DFT results

L13 Pt₃Cu / r2SCAN / formation energy: -0.14 eV per atom
Hf₅Ge₃ in P6₃/mcm / PBEsol / formation energy: -0.75 eV per atom
Li₄CoTeO₆ in C2 / r2SCAN / formation energy: -1.81 eV per atom
cotunnite-type BaH₂ / optB86b-vdW / formation energy: -0.61 eV per atom; vs measured: formation enthalpy = -40.9 kcal/mol (distorted PbCl2 type)
spinel Lu₂MgSe₄ / r2SCAN+rVV10 / formation energy: -1.92 eV per atom
Cs₅Bi₂ in Ibam / r2SCAN / formation energy: -0.47 eV per atom
CuZn₂AlS₄ in I4̄ / r2SCAN / formation energy: -0.97 eV per atom
ordered ZnGe₀.₅Si₀.₅P₂ in I4̄ / r2SCANh / formation energy: -0.36 eV per atom
Hf2TiO6 in Pbcn / r2SCANh / formation energy: -3.66 eV per atom
Ga4GeSb2Te in I-4 / r2SCAN+rVV10 / formation energy: -0.21 eV per atom
KCa₂LaF₈ in P4/mmm / r2SCAN / formation energy: -4.09 eV per atom
Bi6TiO8(PO4)2 in C2 / r2SCAN+rVV10 / formation energy: -2.01 eV per atom
Th₃IrSe₂ in C2/m / r2SCAN / formation energy: -1.59 eV per atom
YCo₄B in P6/mmm / r2SCAN / formation energy: -0.20 eV per atom
Y₂TiO₅ in Cmc2₁ / r2SCAN / formation energy: -3.63 eV per atom
Ca2PdGa3 in Cm / r2SCAN / formation energy: -0.69 eV per atom
LiNi₂H₃P₄O₁₄ in Cc / r2SCAN+U / formation energy: -2.08 eV per atom
Nb₃Te₄ in P6₃/m / r2SCAN / formation energy: -0.56 eV per atom
La₁₆Ni₈O₃₃ in I4̄ / r2SCAN / formation energy: -2.94 eV per atom
MgTi₃Co₄ in R3̄m / r2SCAN / formation energy: -0.30 eV per atom
Sc₄SbTe₃ in P6₃/mmc / vdW-DF3-opt2 / formation energy: -1.18 eV per atom
A15 Nb₃Al in Pm3̄n / LDA / formation energy: -0.18 eV per atom; vs measured: formation enthalpy = -77 kJ/mol (powder, 298 K, Knudsen effusion vapour pressure)
Mg₂Au in I4/mcm / r2SCAN / formation energy: -0.45 eV per atom
Ru₆Ga₅Ge in Cmmm / r2SCAN / formation energy: -0.32 eV per atom
BaPbCl₂F₂ in P4mm / r2SCAN+rVV10 / formation energy: -2.89 eV per atom
Ba₃Lu₄O₉ in R3 / HSE06 / formation energy: -3.28 eV per atom
CuIn₅Te₈ in P4̄2m / r2SCAN+rVV10 / formation energy: -0.40 eV per atom
ordered Sr₀.₅Ca₀.₅Ga₂O₄ in Imm2 / r2SCAN / formation energy: -2.45 eV per atom
Ti₄N₅ in I4/m / r2SCAN / formation energy: -1.73 eV per atom
Ag6CdGa in P4/mmm / r2SCAN / formation energy: -0.02 eV per atom
Ba8ZrTi7O24 in I4mm / r2SCANh / formation energy: -3.45 eV per atom
Ti5Tc3 in P4/mmm / r2SCAN / formation energy: -0.44 eV per atom